{"compound": "trigonal MoNbSe3Te", "space_group": "P3m1, No. 156", "system": "(0001) in-plane biaxial strain of +2%", "method": "DFT (LDA)", "density of states within about 0.2 eV of the Fermi level [states/eV per atom]": 0.554}
{"compound": "monoclinic Ta2HfCaO8", "space_group": "P2, No. 3", "system": "under uniaxial strain of -2.4% in the [001] direction", "method": "DFT-PBE", "longest distance from Ta to its first shell of neighbours [Å]": 2.067, "mean transverse strain [%]": 0.781}
{"compound": "ZrHfS2Se2", "system": "2D sheet, +0.75% equibiaxial in-plane strain", "method": "DFT-PBEsol", "electron affinity [eV]": 5.23}
{"compound": "triclinic SnAl2O5", "space_group": "P-1, No. 2", "system": "(001) in-plane biaxial strain of -1.6%", "method": "DFT-PBE", "lattice constant a [Å]": 5.737, "lattice constant b [Å]": 7.445, "lattice constant c [Å]": 8.586, "density [g/cm³]": 4.860, "mean distance to the nearest neighbour [Å]": 1.896, "shortest distance from O to its first shell of neighbours [Å]": 1.875}
{"compound": "Ni3In2PBr", "space_group": "R3m", "system": "-1% biaxial strain in the (0001) plane", "method": "DFT-PBEsol", "volume [Å³/atom]": 16.1}
{"compound": "Na2TaNbO6", "space_group": "P4/m", "method": "MACE-MPA-0 (machine-learned potential)", "remark": "without LO-TO splitting", "highest zone-center phonon [cm-1]": 880}
{"compound": "SnSiO4", "space_group": "I-4", "method": "revPBE", "remark": "doubtful", "hole mass (harmonic mean over directions) [m_e]": 4.808}
{"compound": "orthorhombic AlIn3Sc2N6", "space_group": "Fmmm, No. 69", "system": "Fmmm-type order, 50% pairs of dissimilar atoms", "method": "PET-MAD-S 1.6 (machine-learned potential)", "volume [Å³/atom]": 11.5}
{"compound": "ZrN", "space_group": "P63/mmc", "system": "+0.5% uniaxial strain along [0001]", "expt.": "unstrained ZrN (Fm-3m): volume 11.99 Å³/atom (diffraction)", "method": "SevenNet-l3i5 (machine-learned potential)", "volume [Å³/atom]": 12.3}
{"compound": "monoclinic InSc5N6", "space_group": "C2/m, No. 12", "system": "(100) in-plane biaxial strain of +1%", "method": "WC", "volume [Å³/atom]": 11.6}
{"compound": "2H-NbLiS2", "system": "under uniaxial strain of -1.2% in the [11-20] direction", "expt.": "unstrained NbLiS2 (P63/mmc): a = 3.331, c = 12.9 Å (diffraction)", "method": "DFT-PBEsol", "lattice constant a [Å]": 3.326, "lattice constant c [Å]": 12.89, "density [g/cm³]": 4.442, "mean distance to the nearest neighbour [Å]": 2.484, "shortest distance from S to its first shell of neighbours [Å]": 2.470, "longest distance from S to its first shell of neighbours [Å]": 2.536}
{"compound": "tetragonal SnMg2SiN4", "space_group": "I-4, No. 82", "system": "+4.5% (001) biaxial strain, out-of-plane dimension fixed", "method": "HSE06@PBE", "calculated band gap [eV]": 2.79}